compound; space group; case; functional; remark; calculated energy band gap [eV]; expt.
ordered W0.5Mo0.5S2; -; two-dimensional crystal; SCAN; -; 2.0; -
L12 TiZn3; Pm-3m, #221; on the lattice of VZn3; rSCAN; -; 0.0; -
hexagonal Ba2Au2CS; P-6m2, #187; -; r2SCAN meta-GGA; -; 0.0; -
hexagonal ordered AlSe0.5S0.5; P-6m2, #187; -; r2SCAN+D3(BJ); -; 1.6; -
trigonal CaMg2Bi2; P-3m1, #164; -; DFT-LDA; -; 0.5; -
tetragonal SrAl4; I4/mmm, #139; -1.5% uniaxial strain along [001]; r2SCAN meta-GGA; -; 0.0; -
cubic La3InO; Pm-3m, #221; on the lattice of Pr3InO; HSEsol; -; 0.0; unstrained La3InO (perovskite, Pm-3m): band gap 0 eV (a metal, no gap)
monoclinic ordered SnSe0.5Te0.5; Cm, #8; on the lattice of Ge2SeTe; DFT (PBEsol); -; 0.0; -
trigonal GaAl2N3; P3m1, #156; P3m1 order with 17% unlike pairs; HSE06@PBE; -; 4.3; GaAl2N3 (alloy, P63mc): band gap 4.87 eV (film, optical transmittance and reflectance)
orthorhombic CsAuSe; Cmcm, #63; +2.25% biaxial strain in the (001) plane; DFT (PBEsol); -; 1.6; -
Al3Ga2N3Sb2; R3m; -; DFT-LDA; -; 0.0; -
tetragonal LiLaTi2O6; P4/mmm, #123; -; DFT (PBE); -; 2.1; -
hexagonal ordered CuTe0.5Se0.5; P-6m2, #187; -3% biaxial strain in the (0001) plane; revPBE; -; 0.0; -
orthorhombic ZrTaNb2N4; Pmm2, #25; -; DFT (PBEsol); -; 0.0; -
trigonal MgCd5S3Se3; P3m1, #156; -1.5% biaxial strain in the (0001) plane; HSE06@PBE; -; 1.6; -
rhombohedral Sc4In3N7; R-3m, #166; R-3m order with 29% unlike pairs; vdW-DF; -; 1.1; -
rhombohedral InS; R3m, #160; -; TASK; -; 1.8; InS (β, orthorhombic, Pnnm): band gap 2.07 eV (indirect)
MgCdZn2Te4; Cm; +1.5% biaxial strain in the (001) plane, other dimensions held; DFT (PBEsol); -; 1.1; -
rhombohedral SnSb2Te4; R-3m, #166; -3.6% uniaxial strain along [11-20]; r2SCAN meta-GGA; doubtful: so small a gap may close between the k-points; 0.1; -
tetragonal TaP; I4_1md, #109; -; DFT (PBE); -; 0.0; band gap 0 eV (metallic, no gap)
tetragonal CdSnO2; P4/nmm, #129; at 2 GPa; DFT-LDA; -; 1.0; -
orthorhombic ordered In0.75Al0.25As; Pmm2, #25; -; HSE06+D3(BJ); -; 0.7; -
wurtzite InN; P63mc; +2.25% shear strain between [11-20] and [0001]; PBE+D3(BJ); -; 0.0; unstrained InN (wurtzite, P63mc): band gap 0.7 eV (298 K, approximate)
rhombohedral ScInO3; R3c, #161; -; DFT-LDA; -; 2.8; -